{"compound": "cobalt triantimonide", "space_group": "Im-3", "system": "at 1.5 GPa", "experiment": "CoSb3 (Im-3) at ambient pressure: volume 23.69 Å³/atom (diffraction)", "method": "hybrid DFT (HSE06)", "cell volume per atom [Å³ per atom]": 22.4}
{"compound": "Ni6In5Sn", "space_group": "R32", "method": "MACE-MPA-0 (machine-learned potential)", "G_VRH [GPa]": 24.35, "Young's modulus E in the Hill approximation [GPa]": 66.68, "highest Gamma-point phonon wavenumber of the calculated cell [1/cm]": 200.6, "excess enthalpy over a mechanical mixture of P63/mmc NiSn and P63/mmc NiIn [meV/atom]": -1.100, "Poisson's ratio ν_H in the Hill approximation": 0.369, "polycrystalline longitudinal sound velocity [km/s]": 3.826}
{"compound": "RbLaS2", "space_group": "R-3m", "method": "PET-OMAD-S (machine-learned potential)", "remark": "without LO-TO splitting", "ω_max(Γ) [1/cm]": 202}
{"compound": "BeCdSe2", "space_group": "Cm", "method": "hybrid DFT (HSE06)", "calculated lowest direct bandgap [eV]": 2.469}
{"compound": "Ni2Ga2Si", "space_group": "P-3m1", "method": "SCAN+rVV10", "ΔH_f [eV atom⁻¹]": -0.45}
{"compound": "Pb2Zn3STe4", "space_group": "R3m", "method": "DFT (r2SCAN)", "crystallographic density D_x [g/cc]": 5.881, "mean distance to the closest neighbouring atom [angstrom]": 2.671, "cell parameter a [angstrom]": 4.255, "unit-cell parameter c [angstrom]": 62.29, "mean Pb-site bond distance (CN = 4) [angstrom]": 3.156}
{"compound": "stannite Cu2CdSiTe4", "space_group": "I-42m", "method": "r2SCAN+D3(BJ)", "cell volume per atom [Å³ per atom]": 27.5}
{"compound": "Mg2SnPbPAs3", "space_group": "P1", "method": "optB86b-vdW", "remark": "doubtful: the gap is so narrow that the bands may be inverted", "effective mass of electrons [m_0]": 0.03}
{"compound": "AgTaCl6", "space_group": "R-3", "method": "BEEF-vdW", "incompressibility [GPa]": 16}
{"compound": "ZrV2C2", "space_group": "R-3m", "method": "DFT (LDA)", "ΔH_f [eV atom⁻¹]": -0.54}
{"compound": "SiH", "space_group": "P-3m1", "method": "hybrid DFT (HSE06)", "calculated E_gap [eV]": 2.77}
{"compound": "Ag2HgGeS2Te2", "space_group": "C2", "system": "-4.5% uniaxial strain parallel to [010]", "method": "DFT (LDA)", "cell volume per atom [Å³ per atom]": 25.4}
{"compound": "Ag2InSn3", "space_group": "Fmm2", "method": "PET-OMat-S (machine-learned potential)", "cell volume per atom [Å³ per atom]": 24.0}
{"compound": "Y4PAsBi2", "space_group": "P2/m", "method": "DFT (r2SCAN)", "remark": "without LO-TO splitting", "ω_max(Γ) [1/cm]": 245}
{"compound": "Ga2AlBP4", "space_group": "Amm2", "system": "-3% uniaxial strain along [010]", "method": "r2SCAN+D4", "remark": "doubtful", "static ε_r": 10.8}
{"compound": "Cs2Ga2BiAsO", "space_group": "Cm", "method": "hybrid DFT (HSE06)", "average distance between As and its 3 nearest neighbours [angstrom]": 2.593, "average distance between Bi and its 3 nearest neighbours [angstrom]": 2.780}
{"compound": "AcLaTl2Se2S2", "space_group": "P2/m", "method": "hybrid DFT (HSE06)", "calculated E_gap [eV]": 2.54}
{"compound": "titanite-type CaSi2O5", "space_group": "C2/c", "method": "r2SCAN+D3(BJ)-ATM", "minimum optical phonon frequency ω_min at the Γ point (imaginary modes negative) [1/cm]": 114.5, "average high-frequency dielectric constant": 3.097, "long-wavelength index of refraction (isotropic average)": 1.760}
{"compound": "Ca2ZnH3O3F3", "space_group": "Cm", "method": "HSE06+BSE", "ground-state direct-exciton binding energy [eV]": 1.226, "optical gap (lowest bright exciton) [eV]": 4.909, "n(589 nm) with excitonic effects": 1.592}
{"compound": "Li2ZnSnSe2Te2", "space_group": "C2", "method": "DFT (r2SCAN)", "remark": "doubtful", "hole conductivity effective mass (directional harmonic mean) [m_0]": 0.493}
{"compound": "AuIn2", "space_group": "Fm-3m", "system": "(110) in-plane biaxial strain of -0.5%", "method": "DFT (LDA)", "density of states within about 0.2 eV of the Fermi energy [states/eV per atom]": 0.335, "Fermi velocity averaged over the Fermi surface [10⁵ m/s]": 11.91, "energy relative to the unstrained structure [meV/atom]": 0.153, "average in-plane stress (tensile positive) [GPa]": -0.358}
{"compound": "Ge3Si", "space_group": "P3m1", "system": "under biaxial strain of +2% in the (0001) plane, other dimensions fixed", "method": "DFT (r2SCAN)", "mean distance to the closest neighbouring atom [angstrom]": 2.444, "shortest Ge–neighbor distance in the first coordination shell [angstrom]": 2.427, "longest Ge–neighbour distance in the first coordination sphere [angstrom]": 2.484}
{"compound": "CdZnSe2", "space_group": "R3m", "system": "+1% biaxial strain in the (0001) plane", "method": "hybrid DFT (HSE06)", "cell volume per atom [Å³ per atom]": 26.3}
{"compound": "Zn2PtO4", "space_group": "Cmmm", "method": "DFT (r2SCAN)", "average high-frequency dielectric constant": 4.978, "long-wavelength index of refraction (isotropic average)": 2.231}